Simulation summary

Compound  Symmetry  Method  Result  experiment
lead gallium chloride (Pb2GaCl7)  Pmn2_1, orthorhombic  r²SCAN+rVV10  V/N 28.6 Å^3/atom  -
Ni-Pt-Cu compound NiPt6Cu  Fm-3m, cubic  r2SCAN meta-GGA  highest magnetic moment on any atom 0.99 μB; J_s 0.15 T; magnitude of the spin polarisation P at the Fermi energy 20 %; energy gain of the FM state over the most stable alternative spin configuration 2 meV per magnetic atom  -
potassium tantalum bromide (K2TaBr6)  I4/mmm, tetragonal  r2SCAN meta-GGA  ρ 4.18 g/cc; E_coh 3.43 eV per atom  -
sodium platinum oxide (Na2PtO2)  Immm, orthorhombic  HSE06 hybrid DFT  magnetic moment per atom 0.00 Bohr magnetons per atom  -
bismuth ruthenium bromide (BiRuBr)  P6_3/m, hexagonal  DFT (PBE)  highest magnetic moment on any atom 0.31 μB; J_s 0.05 T; magnitude of the spin polarisation P at the Fermi energy 9 %; energy gain of the FM state over the most stable alternative spin configuration 1 meV per magnetic atom  -
tavorite-type Fe(SO4)(OH)  C2/c  r²SCAN+rVV10  ρ 3.27 g/cc; energy relative to competing phases -10 meV per atom; E_coh 4.56 eV per atom  -
Cu-Zn-Al compound Cu2ZnAl2  P-3m1, trigonal  r2SCAN meta-GGA  E_f -0.20 eV per atom  -
rubidium yttrium fluoride (Rb3YF6)  Fm-3m, cubic  DFT (PBE)  V/N 22.9 Å^3/atom  Rb3YF6 (I4/mmm): volume = 20.16 Å³/atom (diffraction)
AgPbSF  P4/nmm  r²SCAN+rVV10  E_f -1.18 eV per atom  -
NaV2HSe2  C2/m, monoclinic  r²SCAN+rVV10  highest magnetic moment on any atom 1.64 μB; J_s 0.00 T; energy gain of the FM state over the most stable alternative spin configuration -415 meV per magnetic atom  -
Au2AsS2  C2/m, monoclinic  HSE06 hybrid DFT  theoretical band gap 1.49 eV  -
indium hafnium oxide (In2Hf5O13)  P1, triclinic  DFT (PBE)  theoretical band gap 3.26 eV  -